Relaxed structures from a DFT study of N on O's site in BaTiO3 (R3m)

They can include metastable forms and reference structures, such as a clean host or a free molecule. Learned potentials proposed many of the starting structures, and made any amorphous part.

A periodic cell (Ba12NO35Ti12, charge +5), relaxed in HSE06 with forces of up to 0.18 eV/Å left:
60
Lattice="-5.6797 6.5584 -4.6628 2.8399 8.198 4.6628 5.6797 6.5584 -4.6628" pbc="T T T"
O 1.394 12.32 -7.003
O 2.804 9.817 -6.938
O -1.357 12.308 -6.903
O 0.011 14.771 -6.9
Ti -0.061 12.97 -5.88
Ba 2.715 11.483 -4.908
Ba -2.789 11.408 -4.738
O 2.844 16.395 -4.686
O -2.812 6.499 -4.596
O -4.226 9.005 -4.608
O -1.313 9.032 -4.595
O 1.426 9.079 -4.581
O 0.02 11.499 -4.644
O -1.382 13.935 -4.634
O 1.566 13.942 -4.558
Ba 0.052 16.38 -4.622
O 2.798 6.491 -4.52
O 4.39 9.185 -4.504
Ti 0.021 9.777 -3.661
Ti 2.889 14.861 -3.736
Ti 5.86 9.501 -3.459
O 4.664 11.282 -3.098
Ba -2.774 8.147 -2.391
Ba 2.83 8.129 -2.384
O 3.266 12.74 -2.421
Ba 0.036 13.079 -2.361
Ba 2.803 17.999 -2.401
O 0.045 8.24 -2.337
O -1.465 10.699 -2.279
N 3.804 11.614 -2.298
O -2.777 13.119 -2.306
Ba 5.934 13.404 -2.264
O -1.323 15.536 -2.277
O 1.478 15.495 -2.287
O 4.301 15.584 -2.253
O 0.039 17.928 -2.257
Ba 0.013 3.262 -2.224
O -1.328 5.784 -2.159
O 1.363 5.731 -2.113
O 1.529 10.678 -2.126
Ti -0.001 6.739 -1.354
Ti -2.812 11.437 -1.355
Ti 0.036 16.313 -1.349
Ti 5.649 16.461 -1.313
Ti 2.564 11.289 -0.739
O -1.336 7.436 0.046
Ba -0.06 9.822 0.023
O -1.407 12.318 0.034
Ba 2.854 14.733 -0.022
O 1.512 7.378 0.109
O 2.882 9.774 0.135
O 1.381 12.31 0.145
O 4.228 12.25 0.108
O 7.019 12.31 0.059
Ti 5.652 13.064 1.026
Ti 2.936 8.033 1.078
Ti -0.165 13.168 1.055
O 1.421 4.155 2.296
O 1.409 9.125 2.48
Ba 2.807 8.144 4.617

A periodic cell (Ba12NO35Ti12, charge +4, net moment 1 μB), relaxed in HSE06 with forces of up to 0.11 eV/Å left:
60
Lattice="-5.6797 6.5584 -4.6628 2.8399 8.198 4.6628 5.6797 6.5584 -4.6628" pbc="T T T"
O -2.851 9.829 -6.959
Ba 0.062 9.861 -6.994
O -1.404 12.323 -6.965
O 2.866 9.771 -6.9
O 1.419 12.336 -6.941
O -0.007 14.779 -6.9
O 1.437 17.216 -6.879
Ti 0.14 13.249 -5.834
Ba -2.817 11.458 -4.683
Ba 2.871 11.495 -4.743
O 1.413 13.914 -4.677
O -2.857 6.56 -4.573
Ba 0.017 6.692 -4.641
O -4.244 9.032 -4.627
O -1.382 9.059 -4.585
O 1.394 9.06 -4.6
O -0.016 11.474 -4.629
O 4.257 13.975 -4.57
O 2.925 16.399 -4.607
O 4.276 9 -4.539
Ba 0.312 16.312 -4.548
Ti 0.017 9.895 -3.693
Ti -2.979 5.063 -3.577
Ti 5.843 9.733 -3.643
Ti 3.055 14.818 -3.527
Ti 3.094 5.006 -3.395
Ba -2.748 8.212 -2.351
Ba 2.821 8.157 -2.364
Ba -0.123 13.212 -2.408
O 2.821 13.185 -2.364
Ba 0.006 3.326 -2.305
O 1.376 10.719 -2.328
O -2.844 13.128 -2.281
Ba 5.731 13.117 -2.28
O -1.369 15.614 -2.259
O 4.277 15.571 -2.305
O 1.383 5.702 -2.244
O -1.372 5.764 -2.231
O 0.031 8.143 -2.225
O -1.475 10.73 -2.239
O 1.41 15.61 -2.239
Ti 0.013 6.57 -1.306
Ti 2.346 11.838 -1.323
Ti 0.029 16.412 -1.328
Ti 5.774 16.46 -1.252
Ti -2.819 11.389 -1.235
N 3.669 10.369 -0.771
O 4.075 11.625 -0.362
Ba -0.009 9.837 -0.009
O 1.358 12.401 0.035
O 1.467 7.398 0.12
O 4.214 7.419 0.077
O 2.849 9.872 0.107
O 7.063 12.31 0.098
O -1.386 12.364 0.086
O 5.587 14.605 0.099
O -0.062 4.819 0.25
Ti 2.823 7.977 1.182
O 1.405 9.051 2.411
Ba 2.84 8.209 4.636

A periodic cell (Ba12NO35Ti12, charge +3), relaxed in HSE06 with forces of up to 0.12 eV/Å left:
60
Lattice="-5.6797 6.5584 -4.6628 2.8399 8.198 4.6628 5.6797 6.5584 -4.6628" pbc="T T T"
Ba 0.06 9.851 -6.997
O -1.409 12.328 -6.965
O -2.829 9.832 -6.94
O 2.854 9.772 -6.887
O 1.414 12.332 -6.927
O 0.013 14.766 -6.914
O 1.427 17.226 -6.88
Ti 0.159 13.239 -5.849
Ba -2.813 11.467 -4.676
Ba 2.871 11.494 -4.728
O 1.415 13.918 -4.668
O 2.753 6.415 -4.562
O -2.861 6.568 -4.559
Ba 0.02 6.668 -4.644
O -4.244 9.04 -4.626
O -1.386 9.05 -4.574
O 1.393 9.053 -4.599
O -0.023 11.469 -4.635
O 4.252 13.973 -4.568
O 2.91 16.392 -4.599
O 1.399 18.88 -4.558
O 4.277 9.008 -4.528
Ba 0.252 16.332 -4.541
Ti 0.031 9.897 -3.681
Ti 5.837 9.737 -3.649
Ti 3.032 14.799 -3.527
Ti 3.09 5.007 -3.398
Ba -0.101 13.199 -2.402
O 2.825 13.152 -2.365
Ba -2.749 8.216 -2.339
Ba 2.827 8.188 -2.342
O 1.327 10.713 -2.341
O -2.838 13.141 -2.283
Ba 5.726 13.121 -2.277
O 4.275 15.567 -2.294
O 1.382 5.689 -2.249
O -1.375 5.76 -2.218
O 0.028 8.129 -2.223
O -1.491 10.727 -2.237
O -1.357 15.617 -2.242
O 1.417 15.6 -2.224
Ti 0.017 6.556 -1.301
Ti 2.39 11.77 -1.281
Ti 0.042 16.408 -1.311
Ti 5.759 16.451 -1.255
Ti -2.832 11.409 -1.241
N 3.697 10.427 -0.888
O 4.106 11.693 -0.321
Ba -0.006 9.832 -0.014
O 2.802 9.868 0.047
O 1.468 7.388 0.114
O 4.215 7.423 0.071
O -1.391 12.364 0.092
O 1.34 12.404 0.078
O -0.06 4.829 0.244
Ti 2.838 8.025 1.136
Ti -0.106 13.237 1.069
Ba 2.852 11.493 2.302
O 1.399 9.062 2.416
Ba 2.847 8.208 4.625

A periodic cell (Ba12NO35Ti12, charge +2, net moment 1 μB), relaxed in HSE06 with forces of up to 0.10 eV/Å left:
60
Lattice="-5.6797 6.5584 -4.6628 2.8399 8.198 4.6628 5.6797 6.5584 -4.6628" pbc="T T T"
O 2.825 9.786 -6.888
O -1.305 12.426 -6.865
O 1.41 12.368 -6.887
O -2.814 9.791 -6.839
Ti 0.001 12.864 -5.649
O 4.34 9.037 -4.662
Ba 2.841 11.44 -4.651
Ba -2.826 11.453 -4.677
O 2.859 6.502 -4.578
O 0.017 11.443 -4.586
O -1.38 13.919 -4.563
O 4.219 13.934 -4.575
O 1.416 13.959 -4.62
O -2.819 6.485 -4.532
O -4.243 8.955 -4.52
O -1.374 9.015 -4.529
O 1.37 9.02 -4.541
O 2.854 16.318 -4.549
Ba 0.079 16.422 -4.451
O 1.414 18.863 -4.542
Ti 5.707 9.896 -3.799
Ti 2.873 14.74 -3.617
Ti -0.013 9.656 -3.512
Ba 2.718 8.079 -2.35
Ba 5.702 13.115 -2.359
O 1.383 5.754 -2.271
Ba -2.819 8.187 -2.311
O -0.026 8.185 -2.26
N 4.395 10.51 -2.285
O -4.169 10.697 -2.279
Ba -0.011 13.114 -2.278
Ba 2.847 17.976 -2.334
O -1.377 5.738 -2.243
O 1.49 10.629 -2.216
O -1.415 10.683 -2.223
O 2.891 12.964 -2.241
O -2.811 13.088 -2.224
O -1.36 15.587 -2.2
O 1.402 15.555 -2.198
O 4.29 15.553 -2.248
O 4.946 9.298 -2.108
Ti -0.015 6.464 -1.294
Ti -2.842 11.467 -1.318
Ti 5.698 16.368 -1.313
Ti 0.002 16.368 -1.236
Ti 2.679 11.495 -1.142
Ba 2.845 14.706 -0.05
O 0.042 4.96 -0.022
Ba -0.018 9.812 0.005
Ba -2.855 14.703 -0.027
O 1.5 7.391 0.083
O 2.885 9.776 0.099
O -1.363 12.317 0.138
O 1.436 12.256 0.074
O 4.333 12.284 0.099
Ti 2.857 8.174 1.027
Ti 5.681 13.1 1.022
Ti -0.089 13.146 1.123
Ba 2.847 11.432 2.265
O 1.382 9.014 2.402

A periodic cell (Ba12NO35Ti12, charge +1, net moment 2 μB), relaxed in HSE06 with forces of up to 0.11 eV/Å left:
60
Lattice="-5.6797 6.5584 -4.6628 2.8399 8.198 4.6628 5.6797 6.5584 -4.6628" pbc="T T T"
O -2.831 9.792 -6.895
O 2.838 9.803 -6.878
O -1.371 12.319 -6.886
O 1.405 12.31 -6.902
O 0.01 14.721 -6.886
O 1.449 17.226 -6.889
Ti -0.019 13.123 -5.945
Ba -0.004 6.581 -4.669
Ba 2.813 11.489 -4.689
O 2.834 6.507 -4.551
O -4.239 9.003 -4.588
O -1.37 9.037 -4.553
O 0.006 11.444 -4.554
Ba 0.032 16.375 -4.629
O -2.836 6.501 -4.544
O 1.394 9.043 -4.543
O 4.309 9.043 -4.533
O 1.461 13.95 -4.548
O 4.229 13.949 -4.542
O 2.84 16.352 -4.55
Ti 5.743 9.799 -3.652
Ti -0.007 9.835 -3.621
Ti 2.832 14.755 -3.61
Ba 2.802 8.148 -2.35
Ba -0.037 13.128 -2.352
Ba -2.826 8.2 -2.339
Ba 5.703 13.165 -2.348
Ba 2.828 18.028 -2.342
O -1.385 5.754 -2.214
O 1.381 5.751 -2.219
O -0.002 8.155 -2.216
N 4.27 10.647 -2.241
O -1.453 10.684 -2.218
O 1.479 10.678 -2.207
O 2.856 13.049 -2.208
O -2.842 13.079 -2.228
O -1.377 15.591 -2.231
O 1.391 15.579 -2.223
O 4.298 15.599 -2.214
Ti -0.016 6.55 -1.281
Ti -2.851 11.471 -1.296
Ti -0.009 16.397 -1.287
Ti 5.67 16.406 -1.283
Ti 2.66 11.569 -1.126
Ba 2.851 4.921 -0.023
Ba -0.032 9.825 -0.006
O 0.005 4.867 0.127
O 1.466 7.408 0.11
O 4.233 7.401 0.09
O 2.856 9.809 0.092
O -1.383 12.323 0.122
O 1.4 12.302 0.109
O 4.295 12.293 0.093
O 7.061 12.312 0.1
Ti 2.84 8.201 1.038
Ti 5.671 13.099 1.036
Ti -0.079 13.154 1.094
Ba 2.833 11.476 2.326
O 1.387 9.047 2.441
Ba 2.819 8.19 4.633

A periodic cell (Ba12NO35Ti12, net moment 1 μB), relaxed in HSE06 with forces of up to 0.19 eV/Å left:
60
Lattice="-5.6797 6.5584 -4.6628 2.8399 8.198 4.6628 5.6797 6.5584 -4.6628" pbc="T T T"
O -2.819 9.793 -6.883
O 2.833 9.802 -6.881
O -1.388 12.331 -6.878
O 1.375 12.331 -6.887
O -0.005 14.742 -6.894
O 1.51 17.228 -6.894
Ti -0.017 13.109 -5.942
Ba 2.826 11.478 -4.666
O -2.829 6.506 -4.553
O -4.223 8.988 -4.602
O -1.365 9.043 -4.552
O 4.322 8.987 -4.598
O -0.002 11.459 -4.563
O 1.462 13.963 -4.554
O 4.242 13.951 -4.552
Ba 0.018 16.413 -4.65
O 2.853 16.363 -4.556
O 2.834 6.525 -4.549
O 1.391 9.055 -4.544
Ti -0.003 9.85 -3.606
Ti 5.628 9.809 -3.592
Ti 2.802 14.781 -3.588
Ba 2.809 8.188 -2.357
Ba -0.006 3.285 -2.325
Ba -2.842 8.203 -2.347
N 4.267 10.641 -2.254
Ba 0 13.132 -2.342
Ba 5.681 13.116 -2.335
Ba 2.825 18.023 -2.338
O -1.398 5.753 -2.211
O 1.375 5.761 -2.195
O -0.01 8.151 -2.221
O -1.441 10.692 -2.225
O 1.399 10.674 -2.204
O 2.874 13.012 -2.221
O -2.828 13.102 -2.234
O -1.368 15.6 -2.235
O 1.434 15.561 -2.245
O 4.306 15.592 -2.216
Ti -0.042 6.567 -1.268
Ti -2.833 11.471 -1.291
Ti 5.689 16.393 -1.286
Ti 2.762 11.461 -1.229
Ti -0.055 16.421 -1.237
Ba 2.821 4.906 -0.008
Ba -0.022 9.825 -0.009
Ba 2.828 14.767 -0.023
O -0.016 4.849 0.144
O 1.466 7.406 0.113
O 4.23 7.406 0.103
O 2.864 9.817 0.072
O -1.386 12.318 0.118
O 1.387 12.308 0.124
O 7.062 12.325 0.105
O 4.283 12.336 0.153
Ti 2.84 8.182 1.046
Ti -0.014 13.113 1.055
Ti 5.666 13.113 1.052
O 1.391 9.044 2.416
Ba 2.838 8.188 4.642

A periodic cell (Ba12NO35Ti12, charge -1), relaxed in HSE06 with forces of up to 0.35 eV/Å left:
60
Lattice="-5.6797 6.5584 -4.6628 2.8399 8.198 4.6628 5.6797 6.5584 -4.6628" pbc="T T T"
O -2.824 9.805 -6.91
O 2.835 9.809 -6.873
O -1.395 12.313 -6.881
O 1.369 12.315 -6.878
O 0.014 14.704 -6.896
O 1.479 17.228 -6.897
Ti -0.012 13.107 -5.943
Ba 2.824 11.496 -4.674
O -2.833 6.511 -4.557
O 2.84 6.519 -4.552
O -4.182 8.977 -4.637
O -1.355 9.036 -4.553
O 4.308 9.016 -4.577
O -1.453 13.951 -4.559
O 1.451 13.958 -4.56
O 4.231 13.959 -4.555
Ba 0.011 16.384 -4.641
O 2.842 16.372 -4.565
O 1.396 9.04 -4.549
O 0.001 11.444 -4.55
Ti 0.018 9.837 -3.599
Ti 2.795 14.753 -3.564
Ti 5.533 9.912 -3.486
Ba 5.674 13.139 -2.358
Ba -0.006 3.281 -2.319
Ba -2.848 8.205 -2.347
Ba 2.816 8.176 -2.348
N 4.254 10.655 -2.27
Ba 0.017 13.12 -2.328
O 1.437 15.574 -2.256
Ba 2.823 18.009 -2.339
O -1.4 5.765 -2.214
O 1.373 5.76 -2.224
O -0.001 8.159 -2.218
O -1.45 10.684 -2.221
O 1.436 10.662 -2.226
O -2.837 13.085 -2.222
O 2.84 13.094 -2.234
O -1.373 15.582 -2.242
O 4.317 15.606 -2.216
Ti -0.024 6.548 -1.263
Ti 2.889 11.429 -1.303
Ti -2.836 11.461 -1.271
Ti 5.689 16.4 -1.268
Ti -0.086 16.436 -1.21
Ba 0.005 0.015 -0.01
Ba 2.816 4.895 -0.008
Ba -0.004 9.829 -0.014
Ba 2.823 14.753 -0.034
O 0.018 4.885 0.085
O 1.466 7.4 0.114
O 2.845 9.8 0.113
O -1.402 12.312 0.116
O 4.288 12.317 0.111
O 7.06 12.325 0.104
O 1.351 12.327 0.15
Ti 5.669 13.1 1.049
Ti 2.849 8.19 1.056
Ti -0.011 13.104 1.058
O 1.392 9.044 2.437

A periodic cell (Ba12NO35Ti12, charge +5), relaxed in DD-RSH-CAM with forces of up to 0.16 eV/Å left:
60
Lattice="-5.6797 6.5584 -4.6628 2.8399 8.198 4.6628 5.6797 6.5584 -4.6628" pbc="T T T"
O 1.39 12.313 -7
O 2.781 9.823 -6.938
O -1.351 12.307 -6.908
O 0.029 14.751 -6.897
Ti -0.052 12.965 -5.896
Ba 2.74 11.493 -4.901
Ba -2.774 11.402 -4.747
O 0.035 11.495 -4.651
O 2.843 16.404 -4.698
O -2.817 6.483 -4.598
O -4.215 8.988 -4.606
O -1.302 9.032 -4.604
O 1.437 9.082 -4.587
O -1.384 13.931 -4.636
O 1.58 13.945 -4.554
Ba 0.054 16.381 -4.634
O 2.776 6.478 -4.523
O 4.423 9.207 -4.48
Ti 2.893 14.878 -3.751
Ti 0.019 9.778 -3.678
Ti 5.886 9.484 -3.444
O 4.662 11.253 -3.033
Ba -2.758 8.135 -2.397
Ba 2.847 8.137 -2.399
O 3.287 12.722 -2.406
Ba 0.045 13.073 -2.371
Ba 2.78 18.008 -2.41
O 0.056 8.255 -2.349
O -1.458 10.7 -2.293
N 3.805 11.608 -2.261
O -2.781 13.111 -2.317
Ba 5.937 13.414 -2.279
O -1.328 15.526 -2.285
O 1.46 15.509 -2.298
O 4.277 15.595 -2.267
O 0.022 17.915 -2.257
Ba -0.002 3.262 -2.197
O 1.372 5.749 -2.114
O -1.306 5.802 -2.138
O 1.546 10.685 -2.097
Ti 0.017 6.763 -1.363
Ti -2.803 11.432 -1.375
Ti 0.022 16.307 -1.35
Ti 5.607 16.466 -1.321
Ti 2.56 11.285 -0.709
O -1.33 7.461 0.047
Ba -0.061 9.828 0.013
O -1.418 12.318 0.025
Ba 2.84 14.737 -0.017
O 1.518 7.386 0.101
O 4.201 12.247 0.131
O 6.995 12.313 0.051
O 2.876 9.77 0.158
O 1.368 12.304 0.165
Ti 5.635 13.062 1.015
Ti -0.181 13.152 1.044
Ti 2.956 8.028 1.067
O 1.437 4.143 2.283
O 1.369 9.142 2.504
Ba 2.794 8.148 4.603

A periodic cell (Ba12NO35Ti12, charge +4, net moment 1 μB), relaxed in DD-RSH-CAM:
60
Lattice="-5.6797 6.5584 -4.6628 2.8399 8.198 4.6628 5.6797 6.5584 -4.6628" pbc="T T T"
O -2.848 9.837 -6.96
Ba 0.071 9.858 -6.998
O -1.389 12.326 -6.961
O 2.874 9.762 -6.897
O 1.428 12.342 -6.948
O 0 14.776 -6.91
O 1.451 17.207 -6.877
Ti 0.155 13.242 -5.844
Ba 2.885 11.497 -4.754
Ba -2.817 11.46 -4.677
O 1.405 13.917 -4.686
O -2.852 6.563 -4.574
Ba 0.02 6.704 -4.638
O -4.233 9.028 -4.633
O 4.287 8.986 -4.551
O -1.363 9.073 -4.581
O 1.398 9.07 -4.596
O -0.005 11.478 -4.637
O 4.249 13.98 -4.563
Ba 0.3 16.317 -4.556
O 2.922 16.402 -4.606
Ti 5.846 9.71 -3.654
Ti 0.029 9.912 -3.695
Ti -2.971 5.069 -3.587
Ti 3.054 14.825 -3.523
Ti 3.109 5.007 -3.381
Ba 2.821 8.15 -2.372
Ba -2.734 8.216 -2.351
Ba -0.133 13.228 -2.423
O 2.812 13.197 -2.362
Ba 0.007 3.329 -2.303
O 1.367 10.737 -2.333
O -2.847 13.128 -2.279
Ba 5.732 13.113 -2.283
O -1.36 15.621 -2.251
O 4.274 15.571 -2.304
O 1.389 5.705 -2.226
O -1.358 5.769 -2.226
O 0.04 8.137 -2.217
O -1.475 10.738 -2.235
O 1.407 15.625 -2.242
Ti 0.025 6.578 -1.303
Ti 2.335 11.852 -1.333
Ti 0.025 16.417 -1.329
Ti 5.772 16.458 -1.261
Ti -2.821 11.387 -1.239
N 3.618 10.329 -0.75
O 4.03 11.584 -0.387
Ba -0.013 9.835 -0.009
O 1.352 12.412 0.021
O 1.46 7.387 0.126
O 4.199 7.424 0.08
O 2.821 9.859 0.143
O 7.06 12.309 0.104
O -1.38 12.375 0.09
O 5.587 14.591 0.113
O -0.065 4.795 0.267
Ti 2.814 7.97 1.176
O 1.396 9.04 2.421
Ba 2.839 8.207 4.628

A periodic cell (Ba12NO35Ti12, charge +3), relaxed in DD-RSH-CAM:
60
Lattice="-5.6797 6.5584 -4.6628 2.8399 8.198 4.6628 5.6797 6.5584 -4.6628" pbc="T T T"
Ba 0.065 9.848 -7.002
O -1.394 12.333 -6.961
O -2.824 9.838 -6.94
O 2.859 9.763 -6.884
O 1.424 12.338 -6.932
O 0.023 14.763 -6.921
O 1.436 17.22 -6.879
Ti 0.171 13.234 -5.859
Ba -2.81 11.468 -4.671
Ba 2.884 11.494 -4.738
O 1.409 13.921 -4.674
O -2.854 6.566 -4.559
Ba 0.022 6.675 -4.642
O -4.233 9.037 -4.629
O -1.368 9.06 -4.572
O 1.398 9.061 -4.595
O -0.011 11.472 -4.642
O 4.244 13.976 -4.561
Ba 0.237 16.338 -4.551
O 2.904 16.389 -4.596
O 1.392 18.881 -4.554
O 2.755 6.407 -4.549
O 4.289 9.001 -4.536
Ti 5.841 9.72 -3.66
Ti 0.043 9.913 -3.685
Ti 3.025 14.8 -3.525
Ti 3.103 5.012 -3.385
Ba -0.11 13.211 -2.409
O 2.818 13.155 -2.366
Ba -2.734 8.219 -2.341
Ba 2.83 8.189 -2.346
O 1.314 10.723 -2.345
O -2.843 13.14 -2.281
Ba 5.724 13.117 -2.28
O 4.272 15.566 -2.292
O 1.391 5.693 -2.234
O -1.36 5.76 -2.216
O 0.038 8.119 -2.215
O -1.497 10.734 -2.233
O -1.348 15.626 -2.236
O 1.412 15.611 -2.226
Ti 0.028 6.56 -1.3
Ti 2.378 11.777 -1.29
Ti 0.041 16.416 -1.309
Ti 5.753 16.448 -1.264
Ti -2.835 11.408 -1.244
N 3.654 10.414 -0.871
O 4.069 11.67 -0.329
Ba -0.01 9.831 -0.016
O 1.464 7.38 0.119
O 4.205 7.428 0.075
O 2.781 9.853 0.07
O -1.39 12.374 0.097
O 1.331 12.406 0.066
O -0.058 4.809 0.253
Ti 2.831 8.022 1.131
Ti -0.104 13.242 1.061
Ba 2.853 11.493 2.299
O 1.39 9.053 2.425
Ba 2.847 8.207 4.617

A periodic cell (Ba12NO35Ti12, charge +2, net moment 1 μB), relaxed in DD-RSH-CAM with forces of up to 0.13 eV/Å left:
60
Lattice="-5.6797 6.5584 -4.6628 2.8399 8.198 4.6628 5.6797 6.5584 -4.6628" pbc="T T T"
O 2.824 9.778 -6.888
O 1.411 12.359 -6.868
O -2.816 9.782 -6.841
O -1.291 12.426 -6.848
Ti 0.008 12.853 -5.637
O 4.344 9.046 -4.675
Ba 2.843 11.439 -4.652
Ba -2.824 11.453 -4.681
O 2.862 6.496 -4.574
O 0.018 11.435 -4.575
O -1.378 13.919 -4.555
O 4.212 13.935 -4.572
O 1.418 13.951 -4.61
O -2.827 6.479 -4.525
O -4.249 8.965 -4.527
O -1.371 9.015 -4.523
O 1.363 9.02 -4.532
O 2.847 16.307 -4.547
Ba 0.076 16.417 -4.459
O 1.405 18.865 -4.541
Ti 5.705 9.904 -3.814
Ti 2.872 14.737 -3.619
Ti -0.014 9.656 -3.512
Ba 5.703 13.121 -2.365
O 1.381 5.758 -2.276
Ba 2.726 8.078 -2.349
Ba -2.819 8.188 -2.315
O -0.025 8.181 -2.261
N 4.395 10.522 -2.301
O -4.16 10.713 -2.283
Ba -0.012 13.116 -2.272
Ba 2.846 17.972 -2.34
O -1.373 5.741 -2.247
O 1.492 10.629 -2.205
O -1.421 10.682 -2.216
O 2.884 12.957 -2.23
O -2.807 13.089 -2.221
O -1.354 15.589 -2.197
O 1.395 15.559 -2.196
O 4.294 15.555 -2.247
O 4.955 9.319 -2.133
Ti -0.014 6.462 -1.303
Ti -2.842 11.471 -1.323
Ti 5.7 16.37 -1.317
Ti 0.002 16.369 -1.237
Ti 2.669 11.497 -1.136
Ba 2.843 14.71 -0.056
O 0.045 4.963 -0.035
Ba -0.021 9.809 0.005
Ba -2.854 14.699 -0.027
O 1.512 7.394 0.084
O 2.885 9.773 0.102
O -1.36 12.323 0.145
O 1.431 12.257 0.077
O 4.332 12.285 0.1
Ti 2.861 8.172 1.026
Ti 5.673 13.096 1.014
Ti -0.085 13.142 1.123
Ba 2.846 11.427 2.26
O 1.375 9.015 2.404

A periodic cell (Ba12NO35Ti12, charge +1, net moment 2 μB), relaxed in DD-RSH-CAM with forces of up to 0.14 eV/Å left:
60
Lattice="-5.6797 6.5584 -4.6628 2.8399 8.198 4.6628 5.6797 6.5584 -4.6628" pbc="T T T"
O -2.832 9.788 -6.896
O 2.838 9.798 -6.874
O -1.362 12.323 -6.886
O 1.41 12.307 -6.903
O 0.016 14.711 -6.89
O 1.458 17.223 -6.894
Ti -0.012 13.124 -5.951
Ba -0.004 6.591 -4.669
Ba 2.816 11.491 -4.682
O -4.238 9.004 -4.589
O -1.365 9.045 -4.552
O 0.006 11.436 -4.555
Ba 0.039 16.371 -4.633
O -2.839 6.495 -4.542
O 2.834 6.501 -4.545
O 1.393 9.048 -4.54
O 4.32 9.04 -4.532
O 4.224 13.948 -4.536
O 1.466 13.953 -4.547
O 2.838 16.341 -4.548
Ti 5.748 9.798 -3.656
Ti -0.004 9.839 -3.621
Ti 2.834 14.752 -3.609
Ba 2.8 8.148 -2.351
Ba -0.042 13.133 -2.366
Ba -2.82 8.198 -2.338
Ba 5.703 13.167 -2.35
Ba 2.829 18.026 -2.35
O -1.381 5.756 -2.21
O 1.378 5.757 -2.22
O -0.001 8.148 -2.213
N 4.269 10.647 -2.237
O -1.461 10.687 -2.217
O 1.476 10.686 -2.195
O 2.846 13.046 -2.193
O -2.842 13.069 -2.228
O -1.374 15.594 -2.231
O 1.382 15.585 -2.224
O 4.302 15.602 -2.21
Ti -0.013 6.551 -1.283
Ti -2.857 11.47 -1.299
Ti -0.014 16.403 -1.289
Ti 5.671 16.407 -1.285
Ti 2.646 11.577 -1.12
Ba 2.853 4.927 -0.033
Ba -0.037 9.816 -0.006
O 0.012 4.858 0.127
O 1.473 7.409 0.115
O 4.231 7.404 0.088
O 2.852 9.81 0.097
O -1.377 12.326 0.122
O 1.395 12.303 0.109
O 4.289 12.294 0.097
O 7.056 12.311 0.102
Ti 2.845 8.207 1.028
Ti 5.665 13.094 1.027
Ti -0.082 13.155 1.093
Ba 2.831 11.478 2.328
O 1.38 9.046 2.442
Ba 2.815 8.187 4.628

A periodic cell (Ba12NO35Ti12, net moment 1 μB), relaxed in DD-RSH-CAM with forces of up to 0.17 eV/Å left:
60
Lattice="-5.6797 6.5584 -4.6628 2.8399 8.198 4.6628 5.6797 6.5584 -4.6628" pbc="T T T"
O -2.82 9.789 -6.881
O 2.835 9.796 -6.878
O -1.38 12.331 -6.877
O 1.373 12.327 -6.887
O -0.003 14.73 -6.899
Ti -0.013 13.115 -5.95
Ba 2.819 11.48 -4.672
Ba 0.016 16.413 -4.661
O -2.827 6.497 -4.551
O -4.228 8.987 -4.601
O 4.327 8.989 -4.6
O -0.003 11.456 -4.56
O 2.853 16.356 -4.551
O 2.836 6.521 -4.548
O -1.364 9.048 -4.544
O 1.384 9.061 -4.537
O 4.234 13.948 -4.546
O 1.467 13.968 -4.548
Ti 5.636 9.805 -3.604
Ti -0.003 9.858 -3.609
Ti 2.808 14.785 -3.597
Ba 2.804 8.182 -2.362
Ba -0.009 13.138 -2.352
Ba -0.003 3.285 -2.335
Ba -2.845 8.201 -2.35
N 4.263 10.637 -2.256
Ba 5.683 13.116 -2.337
Ba 2.828 18.022 -2.338
O -1.393 5.755 -2.208
O 1.369 5.764 -2.19
O -0.015 8.149 -2.214
O -4.157 10.674 -2.225
O -1.444 10.694 -2.219
O 1.396 10.679 -2.199
O 2.863 13.006 -2.21
O -2.826 13.093 -2.233
O -1.363 15.605 -2.233
O 1.427 15.566 -2.239
O 4.308 15.594 -2.208
Ti -0.037 6.572 -1.276
Ti -2.83 11.478 -1.292
Ti 5.695 16.392 -1.29
Ti 2.751 11.464 -1.227
Ti -0.047 16.422 -1.249
Ba 2.82 4.909 -0.015
Ba -0.024 9.818 -0.003
Ba 2.835 14.77 -0.018
O -0.017 4.84 0.142
O 1.47 7.406 0.117
O 4.222 7.41 0.102
O 2.854 9.811 0.076
O -1.375 12.321 0.123
O 1.387 12.305 0.118
O 7.056 12.327 0.112
O 4.293 12.34 0.158
Ti 2.838 8.186 1.04
Ti -0.009 13.113 1.054
Ti 5.667 13.12 1.051
O 1.386 9.043 2.419
Ba 2.836 8.185 4.633

A periodic cell (Ba12NO35Ti12, charge -1), relaxed in DD-RSH-CAM with forces of up to 0.15 eV/Å left:
60
Lattice="-5.6797 6.5584 -4.6628 2.8399 8.198 4.6628 5.6797 6.5584 -4.6628" pbc="T T T"
O -2.828 9.8 -6.907
O 2.832 9.803 -6.868
O -1.392 12.315 -6.876
O 1.365 12.316 -6.878
O 0.014 14.697 -6.896
O 1.486 17.231 -6.895
Ti -0.012 13.107 -5.948
Ba 2.817 11.501 -4.682
O -2.839 6.504 -4.555
O -4.174 8.973 -4.648
O 4.31 9.02 -4.576
O 1.455 13.96 -4.558
Ba 0.015 16.385 -4.644
O 2.842 16.365 -4.561
O 2.838 6.515 -4.546
O -1.349 9.041 -4.547
O 1.393 9.042 -4.545
O 0.002 11.44 -4.546
O 4.226 13.961 -4.547
Ti 0.02 9.842 -3.6
Ti 2.794 14.755 -3.572
Ti 5.54 9.909 -3.499
Ba -2.85 8.205 -2.352
Ba 5.678 13.143 -2.352
Ba -0.012 3.285 -2.324
Ba 2.814 8.172 -2.345
N 4.263 10.65 -2.285
Ba 0.017 13.122 -2.332
O 1.436 15.573 -2.252
Ba 2.819 18.01 -2.341
O -1.399 5.768 -2.208
O 1.366 5.759 -2.217
O -0.003 8.156 -2.212
O -1.454 10.686 -2.214
O 1.441 10.665 -2.225
O -2.835 13.082 -2.218
O 2.839 13.089 -2.234
O -1.372 15.586 -2.243
O 4.318 15.607 -2.209
Ti -0.026 6.55 -1.268
Ti 2.905 11.424 -1.32
Ti -2.836 11.467 -1.274
Ti 5.688 16.402 -1.271
Ti -0.084 16.433 -1.219
Ba 0 0.015 -0.011
Ba 2.819 4.899 -0.007
Ba -0.005 9.83 -0.012
Ba 2.818 14.751 -0.03
O 0.017 4.88 0.087
O 1.468 7.402 0.119
O 4.225 7.397 0.106
O 2.844 9.796 0.114
O -1.4 12.315 0.118
O 1.346 12.326 0.15
O 4.291 12.318 0.115
O 7.053 12.325 0.109
Ti 2.849 8.192 1.05
Ti 5.669 13.102 1.046
Ti -0.009 13.103 1.053
O 1.389 9.049 2.441
